Simulation summary

When AlB5N4P2 (Cm, monoclinic) is calculated with PBE+D3(BJ) (remark: doubtful), the hole effective mass (harmonic mean over directions) is 0.435 m_e.
When Si2C3 (Imma, orthorhombic) (pressure: 3 GPa) is calculated with DFT-PBEsol (remark: doubtful: the k-mesh, or the interpolation on it, may be too coarse), the DOS within ~0.2 eV of E_F is 0.239 states/eV per atom.
When Al3B3N5Sb (Amm2) is calculated with PET-OMAD-S (machine-learned potential), the formation energy per atom is -0.4 eV atom⁻¹.
We ran optB86b-vdW on ordered Sc0.75Al0.25N (Pm, monoclinic) and found that its m_e* is 0.57 m_e.
When cubic BaTiO3 (Pm-3m) (+1.5% shear strain between [110] and [001]) is calculated with PET-OMAD-S (machine-learned potential), the elastic strain energy is 1.093 meV atom⁻¹ and the τ is 1.855 GPa.
We ran DFT-PBE on Ag2PdSn (Pm) (-0.8% uniaxial strain along [100]) and found that its first-shell Ag bond distance (max.) is 3.119 Å and its avg. transverse strain ε_T is 0.292 %.
We ran MACE-MPA-0 (machine-learned potential) on TiSiO4 (Pmn21) and found that its shear modulus (VRH average) is 144.1 GPa, its Young's modulus E in the Hill approximation is 359.4 GPa, its Poisson's ratio (Hill) is 0.247, its speed of sound (longitudinal, polycrystalline) is 10.16 km s⁻¹, its aggregate shear-wave velocity V_S is 5.887 km s⁻¹ and its Debye temperature from elastic constants is 924.5 K.
When Ti2Mo2CN3 (P3m1, trigonal) is calculated with DFT-PBE, the formation energy per atom is -0.7 eV atom⁻¹.
We ran DFT-PBE on In2GaAs3 (I-4m2) and found that its formation energy per atom is -0.2 eV atom⁻¹.
We ran DFT-PBE on BaPbRu2O6 (P4/mmm, tetragonal) and found that its volume is 13 Å³ per atom.
We ran PET-OMAD-S+D3(BJ) (machine-learned potential) on ZrPtS4 (C2/m, monoclinic) (-0.8% axial strain in the [001] direction) and found that its elastic strain energy is 0.394 meV atom⁻¹ and its axial stress under uniaxial loading (tensile positive) is -0.794 GPa.
We ran HSE06+D3(BJ)-ATM on HfZrSn2S8 (Pm) (+2% biaxial strain in the (001) plane, other dimensions held) and found that its calculated bandgap energy is 1.7 eV.
We ran DFT-PBEsol on RbVF3 (P63/mmc) (remark: doubtful: it relaxed to a cell whose proportions differ from the given one's by over 8%) and found that its volume is 15 Å³ per atom. Experimentally, RbVF3 (Pm-3m) has a volume of 14.63 Å³/atom (diffraction).
We ran DFT-r2SCAN on beta-silicon nitride (pressure: 9 GPa) and found that its volume is 10 Å³ per atom. In the lab, Si3N4 (P63/m) at ambient pressure shows a volume of 10.39 Å³/atom (200 K, diffraction).
When Sn2GeSeTe2 (P-3m1, trigonal) ((10-10) plane strained biaxially by -1.5%) is calculated with AM05, the volume is 27 Å³ per atom.
We ran GW (G₀W₀@PBE) on rhombohedral germanium selenide (remark: doubtful: the step to a band edge, which was taken from another method's bands, may not hold here) and found that its calculated bandgap energy is 0.2 eV. When GeSe (orthorhombic) is measured, the band gap is 1.2 eV (approximate value).
When rock-salt SnSe (Fm-3m) is calculated with SCAN, the speed of sound (longitudinal, polycrystalline) is 3.989 km s⁻¹, the aggregate shear-wave velocity V_S is 2.300 km s⁻¹ and the Debye temperature from elastic constants is 253.4 K. When SnSe (Pnma) is measured, the longitudinal speed of sound is 2.73 km/s (ultrasonic pulse echo) and the transverse speed of sound is 1250 m/s (ultrasonic pulse echo). When SnSe (orthorhombic Pnma) is measured, the Debye temperature is 206 K (single crystal, calorimetric, heat capacity).
We ran DFT-PBEsol on AgCuSn2 (P3m1) and found that its DOS within ~0.2 eV of E_F is 0.438 states/eV per atom, its ħω_p (directional average) is 8.442 eV, its free-carrier plasma energy in the ab plane is 8.421 eV and its ħω_p,c is 8.485 eV.
We ran DFT-PBE on Pb3SnF10 (Pmmm, orthorhombic) and found that its m_e* is 1.35 m_e.
When LaOs4Bi12 (Im-3) is calculated with DFT-PBE, the DOS within ~0.4 eV of E_F is 0.408 states/eV per atom.
When ZrCoBi (F-43m, cubic) is calculated with DFT-r2SCAN, the calculated bandgap energy is 1.1 eV.
When β-GaAlO3 (C2/m, monoclinic) is calculated with SevenNet-0+D3(BJ) (machine-learned potential), the formation energy per atom is -2.5 eV atom⁻¹.
We ran DFT (LDA) on Rb2SBr3I3 (R3m, rhombohedral) (shear strain of +4.5% between the [0001] and [1-100] directions) (remark: doubtful) and found that its hole effective mass (harmonic mean over directions) is 0.732 m_e.
We ran GFN1-xTB (tight binding) on In5AlP4As2 (P3m1, trigonal) and found that its shear modulus (VRH average) is 21.82 GPa, its Young's modulus E in the Hill approximation is 58.77 GPa, its elastic tensor component C11 is 94.76 GPa, its elastic tensor component C12 is 50.81 GPa, its elastic tensor component C13 is 41.26 GPa and its elastic tensor component C33 is 119.3 GPa.